Calculated properties

DFT (LDA) gives In<sub>6</sub>P<sub>3</sub>AsSb<sub>2</sub> (P3m1) an E<sub>f</sub> of -0.14 eV/atom.
DFT (r2SCAN) gives C<sub>3</sub>Si<sub>2</sub> (Imm2) an E<sub>f</sub> of 0.39 eV/atom.
vdW-DF-C09 gives Ruddlesden–Popper Sr<sub>3</sub>Ti<sub>2</sub>O<sub>7</sub> (I4/mmm) (remark: doubtful: it includes the strain energy of another functional's geometry) an E<sub>f</sub> of -3.49 eV/atom.
SCAN predicts that BaPtZn (P6<sub>3</sub>/mmc) has an E<sub>f</sub> of -0.77 eV/atom.
DFT (r2SCAN) gives ZrNb<sub>3</sub>C<sub>2</sub>N<sub>2</sub> (P3m1) an E<sub>f</sub> of -0.81 eV/atom.
PET-OMat-S (machine-learned potential) predicts that Rb3AuBr2 (I4/mmm) has an E<sub>f</sub> of -1.34 eV/atom.
hybrid DFT (HSE06) gives Mg<sub>4</sub>Pd<sub>2</sub>SnGe (P-6m2) (remark: doubtful: it includes the strain energy of another functional's geometry) an E<sub>f</sub> of -0.51 eV/atom.
DFT-PBEsol predicts that ordered Cd<sub>0.25</sub>Hg<sub>0.75</sub>S (P-43m) has an E<sub>f</sub> of -0.28 eV/atom.
DFT (LDA) gives Nb<sub>2</sub>Se<sub>5</sub> (C2/m) (remark: doubtful: it includes the strain energy of another functional's geometry) an E<sub>f</sub> of -0.36 eV/atom.
DFT (r2SCAN) gives NaAg3ZrTe4 (P-43m) an E<sub>f</sub> of -0.62 eV/atom.
BLYP gives HfZrCN (I4<sub>1</sub>md) (remark: doubtful: it includes the strain energy of another functional's geometry) an E<sub>f</sub> of -1.55 eV/atom.
DFT-PBEsol predicts that Ba<sub>4</sub>Sr<sub>2</sub>ZrO<sub>8</sub> (I4/mmm) has an E<sub>f</sub> of -2.85 eV/atom.
hybrid DFT (HSE06) gives SrIrZn (Imma) (remark: doubtful: it includes the strain energy of another functional's geometry) an E<sub>f</sub> of -0.25 eV/atom.
r2SCAN+D3(BJ)-ATM+SOC predicts that Ti<sub>3</sub>TaIn<sub>2</sub>C<sub>2</sub> (P3m1) has an E<sub>f</sub> of -0.78 eV/atom.
DFT (r2SCAN) gives Ti<sub>3</sub>Cu<sub>4</sub> (I4/mmm) an E<sub>f</sub> of -0.15 eV/atom. Experimentally, it has a formation enthalpy of -68 kJ/mol (calorimetry).
DFT (r2SCAN) predicts that MgHgZn<sub>2</sub>O<sub>4</sub> (Pmm2) has an E<sub>f</sub> of -1.56 eV/atom.
hybrid DFT (HSE06) gives AgMgSbO<sub>4</sub> (I-4) an E<sub>f</sub> of -1.38 eV/atom.
DFT (r2SCAN) predicts that YTaO<sub>4</sub> (Cmc2<sub>1</sub>) has an E<sub>f</sub> of -3.48 eV/atom. As measured, YTaO4 (M' monoclinic, P2/c) has a formation enthalpy of -2067 kJ/mol (powder, 298 K, oxide melt solution calorimetry with literature oxide enthalpies).
PET-OMat-S (machine-learned potential) gives HfMgAl2 (P4/mmm) an E<sub>f</sub> of -0.26 eV/atom.
hybrid DFT (HSE06) gives MoGe (Pm-3m) an E<sub>f</sub> of 0.21 eV/atom.
DFT-PBEsol predicts that ordered Hg<sub>0.5</sub>Mg<sub>0.5</sub>Se (P3m1) has an E<sub>f</sub> of -0.70 eV/atom.
DFT (r2SCAN) predicts that In<sub>4</sub>BPAs<sub>4</sub> (Imm2) has an E<sub>f</sub> of -0.12 eV/atom.
MS-B86bl predicts that AuCu<sub>2</sub>AsTe<sub>4</sub> (I-42m) (remark: doubtful: it includes the strain energy of another functional's geometry) has an E<sub>f</sub> of -0.03 eV/atom.
optB88-vdW gives TaNiCu4 (F-43m) an E<sub>f</sub> of 0.06 eV/atom.